TiMnPt2 (space group I4/mmm, #139)
functional: DFT (r2SCAN)
ΔHf: -0.88 eV/atom

NdNiSn (space group Pnma, #62), (101) face, without spin polarization
functional: DFT (r2SCAN)
surface energy: 0.93 J/m2

diamond (carbon), (311) face
functional: r2SCAN+rVV10
valence band maximum below the vacuum level: 6.25 eV
observed: C (diamond, Fd-3m): ionisation energy 6.02 eV (single crystal, photoelectric threshold, type IIb, photoemission)

LiNbO3-type zinc metastannate (space group R3c, #161)
functional: DFT (r2SCAN)
crystal density: 6.86 g/cm³
ΔE vs. competing phases: 32 meV per atom
crystal binding energy relative to isolated atoms: 4.39 eV/atom

BeGaPSe (space group R3m, #160)
functional: AFQMC on cohesion (with the RPA's size correction)
E_coh (AFQMC): 3.885 eV/atom
ratio of the correlation contribution to the total cohesive energy: 38 %

LaRhGe (space group Pnma, #62)
functional: DFT (r2SCAN)
crystal density: 8.41 g/cm³
crystal binding energy relative to isolated atoms: 5.36 eV/atom
DOS(EF): 0.518 per eV per atom

MnRh2O4 (space group Fd-3m, #227)
functional: hybrid DFT (HSE06)
highest magnetic moment on any atom: 4.07 μ_B
μ0M: 0.00 T
E(lowest non-FM order) − E(FM): -10 meV per magnetic atom

perovskite manganese metagermanate
functional: DFT (r2SCAN)
modulus of elasticity in shear: 116 GPa
Young's modulus: 295 GPa

K2HgSiTe4 (space group I-42m, #121)
functional: GW (G₀W₀@r2SCAN)
calculated Eg: 1.82 eV

MgVO3 (space group Cmcm, #63)
functional: DFT (HSE06)
HSE06 band gap before the G0W0 quasiparticle correction: 4.21 eV

Sn3Se4 (space group R-3m, #166), (0001) face
functional: r2SCAN+rVV10
vacuum work function: 5.27 eV

α-quartz silicon dioxide
functional: DFT (r2SCAN)
modulus of elasticity in shear: 44 GPa
Young's modulus: 96 GPa
observed: shear modulus 44.1 GPa (single crystal, Hill average of measured single-crystal constants), Young's modulus 75.8 GPa (quartz, single crystal, whisker, 2-10 micron)

PbTi2O6 (space group P-31m, #162)
functional: DFT (r2SCAN)
ΔHf: -2.52 eV/atom

Ca2ZrF8 (space group I-42m, #121), (110) face
functional: DFT (r2SCAN)
valence band maximum below the vacuum level: 9.27 eV

Sc2Ti3Si4 (space group P21/c, #14)
functional: DFT (r2SCAN)
crystal density: 3.88 g/cm³
ΔE vs. competing phases: -33 meV per atom
crystal binding energy relative to isolated atoms: 5.40 eV/atom
DOS(EF): 0.70 per eV per atom

CaPt2In7 (space group I4/mmm, #139)
functional: the RPA on the bulk modulus (on r2SCAN's orbitals)
B0 (RPA): 74.6 GPa

La4NiRh3 (space group Pmm2)
functional: DFT (r2SCAN)
crystal density: 8.17 g/cm³
ΔE vs. competing phases: 20 meV per atom
crystal binding energy relative to isolated atoms: 5.25 eV/atom
DOS(EF): 0.42 per eV per atom

Ni6Si2B (space group P-62m)
functional: DFT (r2SCAN)
ΔHf: -0.47 eV/atom

Mg2Ni6B (space group Fm-3m, #225)
functional: DFT (r2SCAN)
remark: the magnetic order is undecided
highest magnetic moment on any atom: 0.12 μ_B
μ0M: 0.07 T
spin polarization ratio at the Fermi energy (absolute value): 77 %
E(lowest non-FM order) − E(FM): 2 meV per magnetic atom

Sc4SiS2 (space group Cmcm, #63)
functional: DFT (r2SCAN)
crystal density: 3.35 g/cm³
ΔE vs. competing phases: 35 meV per atom
crystal binding energy relative to isolated atoms: 5.30 eV/atom
DOS(EF): 0.66 per eV per atom

Fe8Co2Si (space group C2/m, #12)
functional: PBEsol+DMFT at 600 K with a fixed double counting
magnetic-ion contribution to the states at the poorer edge of the DMFT gap (0 if there is no gap or a wide band sets it): 0.00 %
DMFT average long-lived local moment per Fe atom: 1.73 μ_B

TbPtGe2 (space group Immm, #71), (103) face
functional: DFT (r2SCAN)
vacuum work function: 4.00 eV

ZrMoO5 (space group C2/c, #15)
functional: DFT (r2SCAN)
electronic part of the relative permittivity at the r²SCAN level: 3.77

Nb4GaC2 (space group P63/mmc, #194), (0001) face
functional: DFT (r2SCAN)
surface energy: 2.22 J/m2

ordered Hf0.75Ti0.25N (space group Cmmm, #65)
functional: DFT (r2SCAN)
crystal density: 11.92 g/cm³
ΔE vs. competing phases: 42 meV per atom
crystal binding energy relative to isolated atoms: 7.25 eV/atom
DOS(EF): 0.35 per eV per atom

CdZnMnTe3 (space group Imm2, #44)
functional: hybrid DFT (HSE06)
highest magnetic moment on any atom: 4.50 μ_B
μ0M: 0.00 T

RaPd2P4 (space group I4/mmm)
functional: PBEsol+DMFT at 600 K with a fixed double counting
magnetic-ion contribution to the states at the poorer edge of the DMFT gap (0 if there is no gap or a wide band sets it): 0.00 %

(ClOF2)(AsF6) (space group Pna21)
functional: diffusion Monte Carlo on cohesion (with LDA's fixed nodes, against r2SCAN+rVV10)
ΔE_coh (DMC − DFT): -0.13 eV/atom

CoNi4 (space group I4/mmm)
functional: DFT (r2SCAN)
B0: 223 GPa

HfMoO4 (space group P2/c), (11-1) surface
functional: DFT (r2SCAN)
vacuum work function: 4.16 eV

BaSnTeO6 (space group P312, #149)
functional: DFT (r2SCAN)
crystal density: 5.56 g/cm³
ΔE vs. competing phases: -33 meV per atom
crystal binding energy relative to isolated atoms: 4.69 eV/atom

Zr5ZnPb3 (space group P63/mcm, #193), (11-20) face
functional: DFT (r2SCAN)
vacuum work function: 4.03 eV